Computed values

LDA gives Nb2SO3 (Pm) a density of states within about 0.4 eV of the Fermi level of 0.494 states/eV per atom.
PET-MAD-S 1.6 (machine-learned potential) predicts that CdZn3TeS3 (Amm2) has a transverse speed of sound in a polycrystal of 2.244 km/s and an elastic Debye temperature of 262.6 K.
GW (G0W0@HSE06) predicts that HgCaBr2 (R-3m) has a theoretical band gap of 5.52 eV.
HSE06 gives SnZnAg2S4 (I-4) a volume of 23.3 Å³ per atom.
PBEsol gives Zr2InGa (P4/mmm) (remark: without LO-TO splitting) a highest zone-center phonon of 224 cm⁻¹.
PBEsol predicts that WTaHf2C4 (I4/mmm) has a lowest optical phonon at the zone centre (negative if imaginary) of 106.9 cm⁻¹.
r2SCAN predicts that Mn3CrHf2 (R-3m) (uniaxial strain ∥ [1-100]: -1.5%) (remark: doubtful; without LO-TO splitting) has a highest zone-center phonon of 347 cm⁻¹.
MS1 gives γ-AlTi a formation energy of -0.43 eV per atom. In experiments on it, the formation enthalpy is -72.7 kJ/mol.
mBJ predicts that PbHf2SiO8 (Cmm2) has a hole mass (harmonic mean over directions) of 2.547 m_e.
MACE-MPA-0 (machine-learned potential) predicts that HgMgLi2F6 (R3) (uniaxial strain ∥ [0001]: +2%) has an energy relative to the unstrained cell of 0.875 meV/atom and a uniaxial stress, positive in tension of 1.152 GPa.
r2SCAN gives Mg2CaSbAs (P3m1) a shear modulus (Hill average) of 33.72 GPa, a Young's modulus (Hill average) of 82.17 GPa, an elastic constant C11 of 95.97 GPa, an elastic constant C12 of 33.12 GPa and an elastic constant C13 of 24.26 GPa.
r2SCAN predicts that AgCo2Sc (P4/mmm) has a density of states within about 0.2 eV of the Fermi level of 0.603 states/eV per atom, a mean Fermi velocity of 3.397 10⁵ m/s, a spin polarisation near the Fermi level of -49.53 % and a largest spin moment on one atom of 1.479 μB.